First-principles data

Hf2ZrRh (space group P4/mmm), +1.6% uniaxial strain along [110]; HSE06 hybrid DFT; electronic density of states near the Fermi level (within about 0.2 eV): 0.702 states/eV per atom; avg. Fermi velocity v$_{F}$: 4.192 10⁵ m/s; E$_{strained}$ − E$_{unstrained}$: 2.607 meV/atom; tension-positive uniaxial stress: 2.518 GPa
Ca$_{2}$ZnSnN (space group #123); TM; ΔE$_{f}$: -0.57 eV/atom
Hf$_{3}$TaRh$_{4}$ (space group #8); r2SCAN meta-GGA; volume: 17.2 Å^3/atom
ScInS$_{3}$ (space group #11), uniaxial [010] strain of +0.75%; HSE06+D3; lattice parameter a: 6.464 Å; lattice parameter b: 3.876 Å; lattice parameter c: 10.02 Å; density: 3.428 g/cm3; mean distance to the closest neighbouring atom: 2.461 Å; minimum distance from In to its nearest neighbors: 2.382 Å
Zn$_{3}$GaAl (space group #186); HSE06 hybrid DFT; calculated electronic band gap: 0.00 eV
Nb$_{2}$VCN$_{2}$ (space group #8); DFT (PBEsol); lattice parameter a: 7.510 Å; lattice parameter b: 2.911 Å; lattice parameter c: 5.715 Å; density: 7.558 g/cm3; mean distance to the closest neighbouring atom: 2.123 Å; interaxial angle β in the conventional cell: 103.2 °
K$_{2}$SrOsO$_{6}$ (space group #225); MACE-MPA-0 (machine-learned potential); polycrystalline shear modulus in the Voigt-Reuss-Hill approximation: 27.44 GPa; VRH Young's modulus: 73.24 GPa; C$_{11}$: 155.6 GPa; C$_{12}$: 32.66 GPa; C$_{44}$: 14.89 GPa; Poisson's ratio ν$_{H}$ in the Hill approximation: 0.334
cubic AlP; r2SCAN+D3(BJ)-ATM (remark: without LO-TO splitting); highest-frequency Γ mode without LO–TO splitting: 444 cm-1; vs measured: zone-centre TO phonon = 54.6 meV (300 K)
wurtzite ZnO (space group #186), uniaxial ε_[1$\bar{1}$00] = +1%, ε$_{⊥}$ = 0; r2SCAN+D3(BJ); E$_{strained}$ − E$_{unstrained}$: 0.769 meV/atom; tension-positive uniaxial stress: 2.103 GPa
Ag$_{3}$Sb (space group #59), biaxial ε$_{∥}$ = +0.75%, (010) plane; r2SCAN meta-GGA; lowest zone-center optical phonon frequency (negative if imaginary): 45.84 cm-1
Na$_{2}$YSbO$_{4}$ (space group #10); HSE06 hybrid DFT; electron effective mass m*: 0.45 m0
ZnS (space group #156); Stillinger-Weber (force field); volume: 19.7 Å^3/atom; vs measured: ZnS (10-layer polytype, P63mc): volume = 19.76 Å³/atom (diffraction)
Ti$_{3}$Ru (space group #71), biaxial ε$_{∥}$ = +2%, (001) plane; DFT (PBEsol); lowest zone-center optical phonon frequency (negative if imaginary): 167.5 cm-1
SnGeSi6 (space group Pmm2), at 4 GPa; r2SCAN meta-GGA; calculated smallest direct gap: 0.433 eV
PbSnSe$_{2}$ (space group #123); DFT (PBEsol) (remark: without LO-TO splitting); highest-frequency Γ mode without LO–TO splitting: 103 cm-1
Pt (space group #139); rev-vdW-DF2; electronic density of states near the Fermi level (within about 0.2 eV): 1.144 states/eV per atom; avg. Fermi velocity v$_{F}$: 6.465 10⁵ m/s